At the r2SCAN level, LaSi₄Ti₃ in Pm (-3.6% biaxial strain in the (010) plane) shows a lattice constant a of 5.015 Å, a lattice constant b of 3.799 Å, a lattice constant c of 7.146 Å, a density of 4.819 g/cm³, a mean distance to the nearest neighbour of 2.535 Å and a shortest distance from Si to its first shell of neighbours of 2.411 Å. At the PBE+D3(BJ) level, Ga₂SSe in P3m1 shows a lattice constant a of 3.692 Å, a lattice constant c of 31.40 Å, a density of 4.487 g/cm³, a mean distance to the nearest neighbour of 2.417 Å, a shortest distance from S to its first shell of neighbours of 2.378 Å and a longest distance from S to its first shell of neighbours of 2.381 Å. At the PBEsol level, Nb₃W₂ in Fmmm (-1% biaxial strain in the (001) plane) shows a lattice constant a of 3.172 Å, a lattice constant b of 4.485 Å, a lattice constant c of 23.21 Å, a density of 13.00 g/cm³, a mean distance to the nearest neighbour of 2.728 Å and a shortest distance from W to its first shell of neighbours of 2.701 Å. At the PBEsol level, CoZnOS in P3m1 shows a lattice constant a of 3.439 Å, a lattice constant c of 5.707 Å, a density of 4.898 g/cm³ and a mean distance to the nearest neighbour of 2.041 Å. At the LDA level, MnP-type NiSi in Pnma shows a lattice constant a of 5.041 Å, a lattice constant b of 3.348 Å, a lattice constant c of 5.462 Å, a density of 6.253 g/cm³, a mean distance to the nearest neighbour of 2.243 Å and a shortest distance from Si to its first shell of neighbours of 2.243 Å. In the lab, it shows a = 5.173, b = 3.338, c = 5.605 Å (diffraction, on the paper's own axes) and a density of 5.93 g/cm³. According to PBE, TiNbO4 in Cmmm (+1% uniaxial strain along [001]) has a lattice constant a of 6.666 Å, a lattice constant b of 6.794 Å, a lattice constant c of 3.017 Å, a density of 4.977 g/cm³, a mean distance to the nearest neighbour of 2.008 Å and a shortest distance from O to its first shell of neighbours of 1.996 Å. At the PBEsol level, Ag₂Al₂Au₃Cu₂ in P3m1 (at 4.5 GPa) shows a lattice constant a of 4.345 Å, a lattice constant c of 8.121 Å, a density of 12.35 g/cm³, a mean distance to the nearest neighbour of 2.603 Å, a shortest distance from Cu to its first shell of neighbours of 2.512 Å and a longest distance from Cu to its first shell of neighbours of 3.143 Å. At the PBE level, AsClGaLi in I2₁2₁2₁ (+2% biaxial strain in the (010) plane) shows a lattice constant a of 6.080 Å, a lattice constant b of 5.916 Å, a lattice constant c of 10.74 Å, a density of 3.216 g/cm³, a mean distance to the nearest neighbour of 2.429 Å and a shortest distance from Ga to its first shell of neighbours of 2.393 Å. At the PBEsol level, NiRuW₄ in R3̄m shows a lattice constant a of 3.996 Å, a lattice constant c of 21.47 Å, a density of 15.02 g/cm³ and a mean distance to the nearest neighbour of 2.492 Å. According to rev-vdW-DF2, Ge₂SSe in Pmc2₁ (+1.2% biaxial strain in the (001) plane) has a lattice constant a of 3.833 Å, a lattice constant b of 4.401 Å, a lattice constant c of 10.78 Å, a density of 4.682 g/cm³, a mean distance to the nearest neighbour of 2.489 Å and a shortest distance from Ge to its first shell of neighbours of 2.428 Å. According to PBEsol, Fe₂Mn in C2/m has a lattice constant a of 7.718 Å, a lattice constant b of 3.441 Å, a lattice constant c of 2.450 Å, a density of 8.911 g/cm³, a mean distance to the nearest neighbour of 2.416 Å and a β of the conventional cell of 107.3 °. At the PBE level, GaInO₆Sc₂ in Cm (-1.5% uniaxial strain along [010]) shows a lattice constant a of 11.51 Å, a lattice constant b of 3.169 Å, a lattice constant c of 6.947 Å, a density of 5.041 g/cm³, a mean distance to the nearest neighbour of 2.011 Å and a shortest distance from In to its first shell of neighbours of 2.049 Å. At the PBEsol level, CuAu-type GaInP₂ shows a lattice constant a of 3.988 Å, a lattice constant c of 5.690 Å, a density of 4.522 g/cm³, a mean distance to the nearest neighbour of 2.417 Å, a shortest distance from In to its first shell of neighbours of 2.522 Å and a longest distance from In to its first shell of neighbours of 2.522 Å. At the r2SCAN level, MgAl2CGe in P3m1 (at 3 GPa) shows a lattice constant a of 3.715 Å, a lattice constant c of 6.209 Å, a density of 3.646 g/cm³, a mean distance to the nearest neighbour of 2.259 Å, a shortest distance from C to its first shell of neighbours of 2.052 Å and a longest distance from C to its first shell of neighbours of 2.172 Å. At the PBEsol level, Fe2OS in R-3m (remark: not the ground state) shows a lattice constant a of 3.220 Å, a lattice constant c of 15.24 Å, a density of 5.817 g/cm³ and a mean distance to the nearest neighbour of 2.180 Å. According to PBEsol, Co₃Ta in R3̄m (+1.2% biaxial strain in the (0001) plane) has a lattice constant a of 5.151 Å, a lattice constant c of 18.36 Å, a density of 12.68 g/cm³, a mean distance to the nearest neighbour of 2.467 Å, a shortest distance from Ta to its first shell of neighbours of 2.538 Å and a longest distance from Ta to its first shell of neighbours of 2.581 Å. Experiment gives unstrained Co3Ta (α, Cu3Au type, Pm-3m) a density of 12.25 g/cm³ (X-ray density, metastable phase, X-ray diffraction). Experiment gives unstrained Co3Ta (R-3m) a = 5.186, c = 18.87 Å (diffraction). According to r2SCAN, YScAl4N6 in Cm (-0.75% biaxial strain in the (001) plane) has a lattice constant a of 15.55 Å, a lattice constant b of 2.991 Å, a lattice constant c of 5.479 Å, a density of 4.470 g/cm³, a mean distance to the nearest neighbour of 2.033 Å and a shortest distance from Sc to its first shell of neighbours of 2.123 Å. At the PBE level, PbS₄Sc₂ in Pnma (+3% uniaxial strain along [001]) shows a lattice constant a of 11.64 Å, a lattice constant b of 3.752 Å, a lattice constant c of 14.17 Å, a density of 4.565 g/cm³, a mean distance to the nearest neighbour of 2.653 Å and a shortest distance from Sc to its first shell of neighbours of 2.570 Å. As measured, PbS4Sc2 (Pnma) has a = 11.659, b = 3.753, c = 13.693 Å (diffraction, on the paper's own axes). As measured, unstrained PbS4Sc2 (orthorhombic) has a density of 4.711 g/cm³ (X-ray density). According to LDA, beta-quartz GeO₂ (at 9 GPa) has a lattice constant a of 4.947 Å, a lattice constant c of 6.165 Å, a density of 3.989 g/cm³, a mean distance to the nearest neighbour of 1.722 Å, a shortest distance from O to its first shell of neighbours of 1.722 Å and a longest distance from O to its first shell of neighbours of 1.722 Å. As measured, GeO2 (phase not stated) at ambient pressure has a density of 4.228 g/cm³ (298 K). According to PBEsol, Al₃IrRu₄Ti₂ in P4mm (-0.8% biaxial strain in the (001) plane) has a lattice constant a of 2.991 Å, a lattice constant c of 15.06 Å, a density of 9.525 g/cm³, a mean distance to the nearest neighbour of 2.578 Å, a shortest distance from Ru to its first shell of neighbours of 2.552 Å and a longest distance from Ru to its first shell of neighbours of 2.616 Å. According to LDA, H₂Na₂OS in Pm (-0.8% uniaxial strain along [001]) has a lattice constant a of 3.484 Å, a lattice constant b of 3.801 Å, a lattice constant c of 5.928 Å, a density of 2.059 g/cm³, a mean distance to the nearest neighbour of 1.543 Å and a shortest distance from O to its first shell of neighbours of 0.978 Å. At the PBE level, Co₃FeMn₂Ni₆ in Pmm2 shows a lattice constant a of 3.547 Å, a lattice constant b of 3.549 Å, a lattice constant c of 10.71 Å, a density of 8.559 g/cm³, a mean distance to the nearest neighbour of 2.500 Å and a shortest distance from Mn to its first shell of neighbours of 2.491 Å. At the PBEsol level, Pt4Ni2Ge3 in Amm2 (-1% uniaxial strain along [001]) shows a lattice constant a of 3.297 Å, a lattice constant b of 11.73 Å, a lattice constant c of 6.652 Å, a density of 14.40 g/cm³, a mean distance to the nearest neighbour of 2.447 Å and a shortest distance from Ge to its first shell of neighbours of 2.374 Å. At the PBE level, Ca₂Co₂In in C2 shows a lattice constant a of 9.710 Å, a lattice constant b of 5.748 Å, a lattice constant c of 7.843 Å and a β of the conventional cell of 102.8 °.